Computed values

[DFT (r2SCAN)] tetragonal intermetallic Pd₂CuIn [P4/mmm, no. 123]: lattice parameter a = 4.062 angstrom, c-axis length = 3.695 angstrom, density = 10.66 g/cm3, mean nearest-neighbour (NN) spacing = 2.746 angstrom
[hybrid DFT (HSE06)] half-Heusler TiPtGe [F4̄3m, no. 216]: lattice parameter a = 5.930 angstrom, density = 10.05 g/cm3, mean nearest-neighbour (NN) spacing = 2.568 angstrom, d_min(Pt–first shell) = 2.568 angstrom, first-shell Pt bond distance (max.) = 2.568 angstrom; vs expt.: a = 5.935 Å (powder, diffraction)
[DFT (r2SCAN)] trigonal Ga₅AlAs₄Sb₂ [P3m1, no. 156]: lattice parameter a = 4.109 angstrom, c-axis length = 20.36 angstrom, density = 5.124 g/cm3, mean nearest-neighbour (NN) spacing = 2.491 angstrom
[DFT (r2SCAN)] monoclinic K₄CuAgSbBi [Cm, no. 8], +1% uniaxial strain along [001]: lattice parameter a = 8.140 angstrom, lattice constant b = 10.60 angstrom, c-axis length = 6.360 angstrom, density = 3.989 g/cm3, mean nearest-neighbour (NN) spacing = 3.072 angstrom, d_min(Ag–first shell) = 2.690 angstrom
[DFT (r2SCAN)] trigonal Au₇Ni₂Sn₂Sb (gold nickel tin antimonide) [P3̄m1, no. 164], at 12 GPa: lattice parameter a = 4.438 angstrom, c-axis length = 11.70 angstrom, density = 15.43 g/cm3, mean nearest-neighbour (NN) spacing = 2.721 angstrom, mean first-shell distance at the Au site = 2.962 angstrom
[r²SCAN+D3(BJ)] triclinic CH₈N₄O₄Te [P1̄, no. 2], +1% biaxial strain in the (100) plane: lattice parameter a = 6.772 angstrom, lattice constant b = 7.071 angstrom, c-axis length = 7.874 angstrom, density = 2.664 g/cm3, mean nearest-neighbour (NN) spacing = 1.238 angstrom, d_min(N–first shell) = 1.011 angstrom
[DFT (PBEsol)] tetragonal intermetallic NbCo₄Al₅ [P4/mmm, no. 123]: lattice parameter a = 2.832 angstrom, c-axis length = 15.36 angstrom, density = 6.250 g/cm3, mean nearest-neighbour (NN) spacing = 2.487 angstrom
[DFT (r2SCAN)] monoclinic Sc₈C₂N₂Se₃S [C2/m, no. 12], -3% biaxial strain in the (001) plane: lattice parameter a = 11.62 angstrom, lattice constant b = 6.718 angstrom, c-axis length = 7.254 angstrom, density = 4.721 g/cm3, mean nearest-neighbour (NN) spacing = 2.379 angstrom, d_min(N–first shell) = 2.283 angstrom
[HSE06+D3] hexagonal LaFCl₂ [P6₃/mmc, no. 194], -1.6% biaxial strain in the (0001) plane: lattice parameter a = 4.091 angstrom, c-axis length = 13.25 angstrom, density = 3.956 g/cm3, mean nearest-neighbour (NN) spacing = 2.666 angstrom, d_min(Cl–first shell) = 2.970 angstrom, first-shell Cl bond distance (max.) = 2.970 angstrom
[DFT (r2SCAN)] trigonal Mg₂ZnO₃ (magnesium zinc oxide) [P3̄m1, no. 164]: lattice parameter a = 2.989 angstrom, c-axis length = 7.302 angstrom, density = 4.762 g/cm3, mean nearest-neighbour (NN) spacing = 2.101 angstrom
[r²SCAN+rVV10] ScGe3BiTe6 [R3m], at 4 GPa: lattice parameter a = 4.081 angstrom, c-axis length = 61.75 angstrom, density = 6.923 g/cm3, mean nearest-neighbour (NN) spacing = 2.832 angstrom, d_min(Ge–first shell) = 2.743 angstrom, first-shell Ge bond distance (max.) = 2.776 angstrom
[hybrid DFT (HSE06)] K2Se5 [C2/m]: lattice parameter a = 10.62 angstrom, lattice constant b = 8.394 angstrom, c-axis length = 5.129 angstrom, density = 3.779 g/cm3, mean nearest-neighbour (NN) spacing = 2.683 angstrom, ∠(a, c) of the conventional cell = 114.7 degrees
[r²SCAN+D3(BJ)] AuSe2Br6 [P-1], at 2 GPa: lattice parameter a = 4.024 angstrom, lattice constant b = 7.569 angstrom, c-axis length = 8.648 angstrom, density = 5.542 g/cm3, mean nearest-neighbour (NN) spacing = 2.405 angstrom, d_min(Br–first shell) = 2.330 angstrom
[DFT (r2SCAN)] orthorhombic InGaSSe [Pmn2₁, no. 31]: lattice parameter a = 3.865 angstrom, lattice constant b = 4.898 angstrom, c-axis length = 10.32 angstrom, density = 5.024 g/cm3, mean nearest-neighbour (NN) spacing = 2.442 angstrom, d_min(S–first shell) = 2.387 angstrom
[DFT (PBEsol)] monoclinic intermetallic CoPd₄In₃ [P2/m, no. 10], +0.8% biaxial strain in the (001) plane: lattice parameter a = 5.622 angstrom, lattice constant b = 4.056 angstrom, c-axis length = 5.625 angstrom, density = 10.76 g/cm3, mean nearest-neighbour (NN) spacing = 2.718 angstrom, d_min(Co–first shell) = 2.688 angstrom
[DFT (r2SCAN)] Na2Li2TiS2O2 [C2/m]: lattice parameter a = 11.70 angstrom, lattice constant b = 3.262 angstrom, c-axis length = 8.093 angstrom, density = 2.730 g/cm3, mean nearest-neighbour (NN) spacing = 2.119 angstrom, ∠(a, c) of the conventional cell = 126.6 degrees
[DFT (r2SCAN)] tetragonal Ta₁₆Cu₂Au₂AlGa₃ [I422, no. 97]: lattice parameter a = 8.955 angstrom, c-axis length = 10.17 angstrom, density = 14.88 g/cm3, mean nearest-neighbour (NN) spacing = 2.613 angstrom, d_min(Al–first shell) = 2.516 angstrom, first-shell Al bond distance (max.) = 2.697 angstrom
[hybrid DFT (HSE06)] rhombohedral ZnSnCl₆ (zinc tin chloride) [R3̄, no. 148]: lattice parameter a = 6.232 angstrom, c-axis length = 16.84 angstrom, density = 3.490 g/cm3, mean nearest-neighbour (NN) spacing = 2.458 angstrom, d_min(Sn–first shell) = 2.454 angstrom, first-shell Sn bond distance (max.) = 2.454 angstrom
[hybrid DFT (HSE06)] cubic PbZrO3 [Pm-3m]: lattice parameter a = 4.151 angstrom, density = 8.044 g/cm3, mean nearest-neighbour (NN) spacing = 2.247 angstrom; vs expt.: a = 4.161 Å (cubic perovskite, 520 K), density = 7.9826 g/cm³ (cubic perovskite, 520 K, X-ray density from lattice constant)
[DFT (PBEsol)] trigonal intermetallic Rh₅PtNi₄ [P3m1, no. 156]: lattice parameter a = 2.644 angstrom, c-axis length = 20.95 angstrom, density = 12.36 g/cm3, mean nearest-neighbour (NN) spacing = 2.523 angstrom, d_min(Pt–first shell) = 2.644 angstrom, first-shell Pt bond distance (max.) = 2.775 angstrom
[DFT (r2SCAN)] LaNiIn [P-62m]: lattice parameter a = 7.530 angstrom, c-axis length = 4.092 angstrom, density = 7.745 g/cm3, mean nearest-neighbour (NN) spacing = 2.880 angstrom; vs expt.: a = 7.591, c = 4.05 Å
[r²SCAN+D3(BJ)] triclinic PdO₂F₅ [P1, no. 1], at 1 GPa: lattice parameter a = 3.967 angstrom, lattice constant b = 4.711 angstrom, c-axis length = 6.139 angstrom, density = 4.066 g/cm3, mean nearest-neighbour (NN) spacing = 1.729 angstrom, volume strain εV = -2.640 %
[DFT (r2SCAN)] SrPtCuGa2 [P4/nmm], +0.5% biaxial strain in the (001) plane: lattice parameter a = 4.431 angstrom, c-axis length = 9.877 angstrom, density = 8.318 g/cm3, mean nearest-neighbour (NN) spacing = 2.667 angstrom, d_min(Sr–first shell) = 3.280 angstrom, first-shell Sr bond distance (max.) = 3.820 angstrom
[DFT (r2SCAN)] monoclinic ordered TiSi₀.₇₅Ge₀.₂₅ [P2/m, no. 10]: lattice parameter a = 4.320 angstrom, lattice constant b = 3.643 angstrom, c-axis length = 7.574 angstrom, density = 4.862 g/cm3, mean nearest-neighbour (NN) spacing = 2.614 angstrom, ∠(a, c) of the conventional cell = 93.43 degrees
[DFT (PBEsol)] Tl2SnCl6 [Fm-3m]: lattice parameter a = 9.865 angstrom, density = 5.120 g/cm3, mean nearest-neighbour (NN) spacing = 2.672 angstrom, d_min(Cl–first shell) = 2.439 angstrom, first-shell Cl bond distance (max.) = 2.439 angstrom; vs expt.: a = 9.97 Å (K2PtCl6 type)
[DFT (PBEsol)] trigonal Ti₅NbAl₂C₄ (titanium niobium aluminum carbide) [P3m1, no. 156]: lattice parameter a = 3.064 angstrom, c-axis length = 18.52 angstrom, density = 4.788 g/cm3, mean nearest-neighbour (NN) spacing = 2.227 angstrom
[DFT (r2SCAN)] monoclinic Ga₄NAs₃ [Cm, no. 8], at 2.5 GPa: lattice parameter a = 12.48 angstrom, lattice constant b = 3.782 angstrom, c-axis length = 6.546 angstrom, density = 5.660 g/cm3, mean nearest-neighbour (NN) spacing = 2.190 angstrom, d_min(As–first shell) = 2.348 angstrom
[DFT (PBEsol)] tetragonal intermetallic TaMnPd₆ [P4/mmm, no. 123], at 15 GPa: lattice parameter a = 3.810 angstrom, c-axis length = 7.595 angstrom, density = 13.17 g/cm3, mean nearest-neighbour (NN) spacing = 2.687 angstrom, d_min(Mn–first shell) = 2.694 angstrom, first-shell Mn bond distance (max.) = 2.694 angstrom
[DFT (r2SCAN)] orthorhombic Si₁₃C [Imm2, no. 44], at 20 GPa: lattice parameter a = 3.535 angstrom, lattice constant b = 25.25 angstrom, c-axis length = 5.013 angstrom, density = 2.800 g/cm3, mean nearest-neighbour (NN) spacing = 2.129 angstrom, d_min(Si–first shell) = 1.855 angstrom
[DFT (r2SCAN)] ScTa2Ga4 [I4/mmm], +1.5% biaxial strain in the (001) plane: lattice parameter a = 6.699 angstrom, c-axis length = 5.456 angstrom, density = 9.303 g/cm3, mean nearest-neighbour (NN) spacing = 2.710 angstrom, d_min(Ga–first shell) = 2.665 angstrom, first-shell Ga bond distance (max.) = 2.894 angstrom
[DFT (PBEsol)] Al4N2AsSb [P3m1], at 10 GPa: lattice parameter a = 3.061 angstrom, c-axis length = 14.26 angstrom, density = 4.776 g/cm3, mean nearest-neighbour (NN) spacing = 2.123 angstrom, d_min(N–first shell) = 1.849 angstrom, first-shell N bond distance (max.) = 1.914 angstrom
[DFT (PBEsol)] orthorhombic intermetallic Co₂PtNi [Amm2, no. 38], -1.5% biaxial strain in the (100) plane: lattice parameter a = 4.141 angstrom, lattice constant b = 5.070 angstrom, c-axis length = 8.725 angstrom, density = 13.48 g/cm3, mean nearest-neighbour (NN) spacing = 2.457 angstrom, d_min(Ni–first shell) = 2.453 angstrom